V4Ga3Si5 [P1] by PBEsol → N(E) within ~0.4 eV of E_F 0.513 states/eV per atom
LaPt2Zn2 [P4/mmm] by r²SCAN+SOC → N(E) within ~0.4 eV of E_F 0.456 states/eV per atom
Ti4GaC3 [P63/mmc] by r²SCAN+SOC → N(E) within ~0.4 eV of E_F 0.244 states/eV per atom
Sc5S7 [C2/m], neutral S vacancy (site 2 of 4), 36-atom cell by r2SCAN → N(E) within ~0.4 eV of E_F 0.311 states/eV per atom
HfFePd6 [P4/mmm], neutral Pd_Hf, 32-atom cell by r2SCAN → N(E) within ~0.4 eV of E_F 0.667 states/eV per atom, degree of spin polarisation around E_F -17.09 %, total magnetic moment per cell 17.27 μ_B, maximum spin magnetic moment on a single atom 3.639 μ_B
Ca3AlO [Pm-3m] by GAM → N(E) within ~0.4 eV of E_F 0.495 states/eV per atom
InGaNAs [Cm] by r2SCAN → N(E) within ~0.4 eV of E_F 0.108 states/eV per atom
MnGaAl [Amm2], Fe_Mn, 1 in 12 by r2SCAN → N(E) within ~0.4 eV of E_F 0.413 states/eV per atom, degree of spin polarisation around E_F -14.33 %, total magnetic moment per cell 23.29 μ_B, maximum spin magnetic moment on a single atom 2.623 μ_B
NbIn [I4/mmm], neutral Nb vacancy, 24-atom cell by r2SCAN → N(E) within ~0.4 eV of E_F 0.579 states/eV per atom
TaNbC2 [P-1] by r²SCAN+D3(BJ)-ATM+SOC → N(E) within ~0.4 eV of E_F 0.328 states/eV per atom
SrAg2Al3 [P6/mmm] by HSE06 → N(E) within ~0.4 eV of E_F 0.232 states/eV per atom
LaCu2Ga3 [P6/mmm], neutral V_Cu, 36-atom cell by HSE06 → N(E) within ~0.4 eV of E_F 0.271 states/eV per atom
MnCo2Al [Fm-3m] by r2SCAN → N(E) within ~0.4 eV of E_F 0.740 states/eV per atom, degree of spin polarisation around E_F 24.57 %, maximum spin magnetic moment on a single atom 2.919 μ_B
WMoRhCo5 [Amm2] by vdW-DF2 → N(E) within ~0.4 eV of E_F 0.860 states/eV per atom, degree of spin polarisation around E_F -2.28 %, maximum spin magnetic moment on a single atom 0.428 μ_B
W2IrRh [I4/mmm], neutral W-on-Rh antisite, 32-atom cell by PBEsol → N(E) within ~0.4 eV of E_F 0.565 states/eV per atom
MgCu8In3 [Cm], Zn_In (next to 12 Cu, 1 In and 3 Mg), 1 in 9 by HISS → N(E) within ~0.4 eV of E_F 0.293 states/eV per atom
MoReS2Te2 [P3m1] by HSE06+D3(BJ) → N(E) within ~0.4 eV of E_F 0.361 states/eV per atom
ZrRhAl5 [P4/mmm], neutral V_Rh, 28-atom cell by r²SCAN+SOC → N(E) within ~0.4 eV of E_F 0.311 states/eV per atom
RuCu3Al6 [P3m1], neutral Cu vacancy (site 3 of 3), 40-atom cell by r²SCAN+rVV10+SOC → N(E) within ~0.4 eV of E_F 0.226 states/eV per atom
dicobalt boride [I4/mcm] by OFR2 → N(E) within ~0.4 eV of E_F 0.896 states/eV per atom, degree of spin polarisation around E_F -52.81 %, maximum spin magnetic moment on a single atom 1.163 μ_B; vs experiment: ordered moment 0.8 μB (tetragonal CuAl2-type, for Co)
Nb3Al5 [P4/mmm], Pb substituting for Al (next to 6 Al and 6 Nb), 1 in 20 by r²SCAN+SOC → N(E) within ~0.4 eV of E_F 0.432 states/eV per atom
MAX-phase Ta2GaC, P_C, 1 in 8 by r²SCAN+SOC → N(E) within ~0.4 eV of E_F 0.389 states/eV per atom
mitrofanovite Pt3Te4 [R-3m], Nb_Pt (next to 6 Te), 1 in 12 by PBEsol → N(E) within ~0.4 eV of E_F 0.402 states/eV per atom
Ca2RuNiGe2 [P-4m2], neutral Ge_Ru, 24-atom cell by BLYP → N(E) within ~0.4 eV of E_F 0.587 states/eV per atom
Ti3Cu2Al [P4/mmm], neutral H interstitial, 24-atom cell by LDA → N(E) within ~0.4 eV of E_F 1.001 states/eV per atom
fluorite-type PtSn2 by OFR2 → N(E) within ~0.4 eV of E_F 0.358 states/eV per atom
Ca2PtPdSn4 [Amm2], neutral V_Pd, 32-atom cell by revTPSS → N(E) within ~0.4 eV of E_F 0.372 states/eV per atom
Sn3Ge7 [I-4m2], neutral V_Sn (next to 4 Sn), 30-atom cell by r2SCAN → N(E) within ~0.4 eV of E_F 0.117 states/eV per atom
neptunium disilicide [C2/c], Nb_Np, 1 in 8 by PBEsol → N(E) within ~0.4 eV of E_F 1.614 states/eV per atom, degree of spin polarisation around E_F 8.98 %, total magnetic moment per cell 3.891 μ_B, maximum spin magnetic moment on a single atom 3.296 μ_B
IrRh4Al5 [P4/mmm], neutral V_Rh (site 1 of 2), 40-atom cell by r2SCAN → N(E) within ~0.4 eV of E_F 0.258 states/eV per atom
Sc8C3Se3O [R-3m], neutral O interstitial, 30-atom cell by PBEsol → N(E) within ~0.4 eV of E_F 0.335 states/eV per atom
SrNi2Ge [P6_3/mmc], neutral Ni_Ge, 32-atom cell by HSE06 → N(E) within ~0.4 eV of E_F 0.409 states/eV per atom